Co11Pb3Si2 (space group P4/mmm) by r²SCAN (remark: doubtful) → formation energy per atom 0.25 eV per atom
Au2Hg3Y2 (space group C2/m) by r²SCAN+SOC (remark: doubtful: it includes the strain energy of another functional's geometry) → formation energy per atom -0.64 eV per atom
Br3ClCs2Hg (space group Immm) by PET-OMAD-S+D3(BJ) (machine-learned potential) → shear modulus (VRH average) 5.85 GPa, aggregate Young's modulus Y (VRH) 16.03 GPa, ν (Hill average) 0.369, polycrystalline P-wave velocity 2.378 km/s, transverse wave speed cT in a polycrystalline solid 1.082 km/s, Debye temperature from elastic constants 110.8 K
rhombohedral KNbO3 (space group R3m), In substituting for Nb, 1 in 7 by r²SCAN-L → theoretical maximum gap around the Fermi energy 2.326 eV, theoretical energy gap between occupied and unoccupied states 0.000 eV
Al2Cu4Y (space group I4/mmm), copper-site nickel, 1/16 substitution by vdW-DF-C09 (remark: doubtful: it includes the strain energy of another functional's geometry) → substitution energy -0.32 eV
hexagonal Ga3Pu, gallium-site lead, 1/18 substitution by r²SCAN (remark: not the ground state) → DOS near EF (about ±0.4 eV) 0.794 states/eV per atom, spin polarization near the Fermi level 58.27 %, net μ_spin per cell 30.94 μB, maximum local spin moment 5.078 μB
MgO4Zn3 (space group Cc), neutral missing zinc atom (site 2 of 3), 32 atoms per supercell by PBEsol → theoretical maximum gap around the Fermi energy 1.404 eV, theoretical energy gap between occupied and unoccupied states 0.000 eV; vs lab value: MgO4Zn3 (alloy, P63mc): band gap 3.83 eV (film, optical absorption)
Hg3Mg2SSe4 (space group Cm) by PBEsol → cell volume per atom 27.1 Å3/atom
FeRh2Ge, (100) film, about 8 Å thick (on the ordered crystal's own axes), with Co for the outermost Fe by r²SCAN → DOS near EF (about ±0.2 eV) 0.654 states/eV per atom, spin polarization near the Fermi level -29.91 %, maximum local spin moment 3.360 μB
IrLaZn (space group P31m) by r²SCAN → unit-cell edge length a 7.302 Å, cell parameter along the c axis 4.064 Å
In3PtTi12 (space group P4/mmm), neutral missing indium atom (site 2 of 2), 32 atoms per supercell by r²SCAN+rVV10 → DOS near EF (about ±0.4 eV) 1.367 states/eV per atom
Ag9Cu(101) surface (space group P4/mmm), 8.5 Å slab by PBEsol+D3(BJ) → DOS near EF (about ±0.2 eV) 0.304 states/eV per atom
InMnTi2(110) surface (space group P4/mmm), 4.3 Å slab by r²SCAN → DOS near EF (about ±0.2 eV) 0.759 states/eV per atom
Se7TaTeZr3 (space group Cm), sheet, 1 ML by r²SCAN+D3(BJ) → average nearest-neighbor distance 2.660 Å, thickness d from the bottommost to the topmost atom 3.515 Å, unit-cell edge length a 3.730 Å, b-axis lattice constant 12.95 Å
KS4SiY (space group P21), yttrium-site barium, 1/4 substitution by LDA (remark: doubtful: it includes the strain energy of another functional's geometry) → substitution energy 2.09 eV
Au3BaBi3(0001) surface (space group P63/m), 7.2 Å slab by HSEsol+SOC (remark: doubtful: this k-mesh is coarse for a metal) → electron affinity χ 3.71 eV
La4SSe7 (space group P1) by HSE06 → crystallographic density Dx 6.161 g/cm3, average nearest-neighbor distance 2.799 Å, unit-cell edge length a 4.246 Å, b-axis lattice constant 8.497 Å, cell parameter along the c axis 8.521 Å, avg. NN distance (Se) 2.679 Å
chalcopyrite GeMgP2, phosphorus-site fluorine, 1/20 substitution by HSE06 → theoretical maximum gap around the Fermi energy 1.428 eV, theoretical energy gap between occupied and unoccupied states 1.428 eV; vs lab value: undoped GeMgP2 (sphalerite, F-43m): band gap 2.0 eV
GaAlAs2 (space group P-3m1), (11-20) surface, 7.5 Å film by SCAN+rVV10 → DOS near EF (about ±0.2 eV) 0.321 states/eV per atom
TiMo7 (space group P2/m), neutral Mo vacancy (site 2 of 4), 32-atom cell by r²SCAN → DOS near EF (about ±0.4 eV) 0.691 states/eV per atom
Al2In2PSb3(010) surface (space group Cm), 4.4 Å slab by HSEsol → theoretical direct band gap 2.188 eV
Fe4Si2Zr (space group P42/mnm) by PBEsol+SOC → total magnetic moment per atom 0.43 μB per atom
AlBiPt2Zr2(110) surface (space group I-42d), 11.2 Å slab by WC (remark: doubtful: it includes the strain energy of another functional's geometry) → surface formation energy 1.75 J m⁻²
fcc Au, substitutional germanium impurity, 1/27 substitution by OFR2 (remark: doubtful: it includes the strain energy of another functional's geometry) → substitution energy 0.30 eV
beta-Hg, neutral mercury self-interstitial, 32 atoms per supercell by PBEsol (remark: doubtful) → DOS near EF (about ±0.4 eV) 0.244 states/eV per atom
TiMo (space group Pmmn), (010) surface, 7.9 Å film by EAM (force field) → surface formation energy 1.95 J m⁻²
Ce2PbPd2(100) surface (space group P4/mbm), 3.9 Å slab by r²SCAN → average nearest-neighbor distance 2.864 Å, vertical distance between the film's topmost and bottommost nuclei 2.440 Å, minimum interatomic distance 2.800 Å
Ge5Te6 (space group C2/m), (110) surface, 11.6 Å film by mTASK → electron affinity χ 4.13 eV
CGeSi2(110) surface (space group Fmm2), 6.5 Å slab by HSE06 (remark: doubtful: it includes the strain energy of another functional's geometry) → surface formation energy 1.29 J m⁻²
CaY2O2 (space group I4/mmm), (100) surface, 7.8 Å film by PBEsol → vacuum work function 2.76 eV
Br3ClFr4 (space group Pm-3m), neutral bromine self-interstitial, 32 atoms per supercell by r²SCAN+D3(BJ)-ATM → net μ_spin per cell 1 μB, maximum local spin moment 0.444 μB
BeTe2Zn(010) surface (space group Cm), 8.2 Å slab by HISS → E_vac − E_VBM 6.05 eV